Task: estimate the DSH result for ordered In0.25Al0.75P (No. 38).
Answer: calculated band gap 2.18 eV

Task: estimate the r²SCAN result for Sr2PtCu (No. 160).
Answer: elastic constant C13 9.27 GPa, elastic constant C33 31.12 GPa, elastic constant C44 4.82 GPa, Poisson's ratio (Hill average) 0.321, longitudinal speed of sound in a polycrystal 2.746 km/s and transverse speed of sound in a polycrystal 1.411 km/s

Q: What does r²SCAN give for InPS2Se2 (No. 5) (remark: doubtful)?
A: The mean lattice thermal conductivity at 300 K is 2.468 W/(m K) and the mean lattice thermal conductivity at 300 K with a single isotope of each element is 2.502 W/(m K).

Q: What does rVV10 give for ordered Si0.75Ge0.25SSe (No. 44)?
A: The energy of formation is -0.48 eV per atom.

Q: What does PET-OMAD-S (machine-learned potential) give for InBP2 (No. 26)?
A: The volume is 17.4 Å³ per atom.

Q: What does PBEsol give for scheelite-type ScVO4 (I41/a) (+0.75% biaxial strain in the (001) plane) (remark: without LO-TO splitting)?
A: The top optical phonon is 815 cm⁻¹.
In experiments on unstrained ScVO4 (I41/a), the highest zone-centre phonon is 826.1 cm⁻¹ (powder, Raman).

Q: What does PET-MAD-S 1.6 (machine-learned potential) give for AgIn2GaF6 (No. 164)?
A: The bulk modulus is 8 GPa.

Q: What does PBEsol give for TaTi2Mo3Al2 (No. 5)?
A: The elastic Debye temperature is 387.6 K.

Task: estimate the HSE06 result for TiMoSi4C6 (Pmm2).
Answer: energy of formation -0.06 eV per atom

Q: What does PBEsol give for Na4ZnSb2 (No. 166)?
A: The volume is 31.7 Å³ per atom.

Task: estimate the PET-OMat-S (machine-learned potential) result for ordered MgSe0.25Te0.75 (No. 6) (remark: without LO-TO splitting).
Answer: top optical phonon 273 cm⁻¹

Task: estimate the PBEsol result for CsRbMg2P2 (P4mm).
Answer: calculated smallest direct gap 1.566 eV

Task: estimate the r²SCAN result for Ni3Sb (No. 221).
Answer: density of states within about 0.4 eV of the Fermi level 0.762 states/eV per atom and highest zone-centre vibration of the computed cell 250.5 cm⁻¹

Q: What does LDA give for chalcopyrite ZnGeAs2 (I-42d)?
A: The energy of formation is -0.13 eV per atom.
In the lab, it shows a formation enthalpy of -73.2 kJ/mol.

Q: What does WC give for ordered Ba1.5Sr0.5GeTe4 (No. 6)?
A: The energy of formation is -1.06 eV per atom.

Task: estimate the PBEsol result for Cu3O (No. 162) (external pressure of 3 GPa) (remark: without LO-TO splitting).
Answer: top optical phonon 443 cm⁻¹